First-principles data

orthorhombic BeRbP (space group Pnma) by HSE06 -> theoretical bandgap energy 2.77 eV
orthorhombic SrSb2Se4 (space group Cmcm) by r2SCAN+rVV10 -> electron DOS effective mass 0.18 m0, effective density of states in the conduction band at 300 K 2e+18 cm⁻³, gap to the next-higher conduction band 0.13 eV, valence-band hole effective mass 0.39 m0, m*_DOS,h 0.61 m0, effective DOS N_v (T = 300 K) 1.2e+19 cm⁻³
CAs2O5 (space group P1) by r2SCAN+rVV10 -> average Bader volume per C atom 3.2 Å³, average Bader volume per As atom 16.5 Å³, average Bader volume per O atom 15.0 Å³
monoclinic TiNiBi2O6 (space group P2_1/c) by r2SCAN+U -> formation enthalpy -1.91 eV/atom
trigonal Ti4CSb2N (space group P-3m1) by r²SCAN -> reflectivity for light of wavelength 450 nm 47 %, reflectivity for light of wavelength 550 nm 49 %, reflectivity for light of wavelength 633 nm 57 %, reflectivity for light of wavelength 650 nm 57 %
tetragonal Ni5Mn (space group P4/mmm) by r²SCAN -> formation enthalpy -0.06 eV/atom
Y2FeRh2Ir2B4 (space group Fmmm) by r²SCAN -> DOS at E_F 0.17 per eV per atom
monoclinic NiMo2P3 (space group C2/m) by r²SCAN -> average Bader charge of Mo 0.90 e, average Bader charge of Ni 0.20 e, average Bader charge of P -0.67 e
cubic CrRb3F6 (space group Fm-3m) by r2SCAN+U -> cell volume per atom 18.4 Å³ per atom
orthorhombic MnNa2Si2O6 (space group Pnnm) by r2SCAN+U -> hole effective mass along [100] 10 m0, m_h* along c 14 m0
orthorhombic Mo2AsP (space group Imm2) by r²SCAN (remark: metallic, and in good metals electrons carry most of the heat) -> carrier thermal conductivity at 300 K according to the Wiedemann–Franz law 21 W/m-K, B/G ratio 2.01, longitudinal speed of sound 6.61 km/s, sound velocity v_T (shear mode) 3.62 km/s, average sound velocity 4.03 km/s, Debye temperature (Θ_D) 483 K, minimal lattice thermal conductivity (k_min) 1.2 W/m-K
hexagonal GaTiNi2 (space group P6_3/mmc) by r²SCAN -> cell volume per atom 13.0 Å³ per atom [experimental value: GaTiNi2 (Fm-3m): volume = 12.71 Å³/atom (diffraction)]
normal spinel Mg2SnO4 (space group Fd-3m), 119Sn Mössbauer spectrum by r²SCAN -> Sn Mössbauer shift δ (w.r.t. CaSnO3 or SnO2) 0.50 mm/s, quadrupole splitting ΔE_Q of Sn 0.00 mm/s
monoclinic CeCm3(PO4)4 (space group Cm) by r2SCAN+U -> theoretical fundamental gap including spin–orbit effects 1.93 eV
orthorhombic BiLaF6 (space group Amm2) by r²SCAN -> bulk modulus of elasticity 67.7 GPa
orthorhombic InPd5Y12 (space group Immm) by r²SCAN -> DOS at E_F 0.79 per eV per atom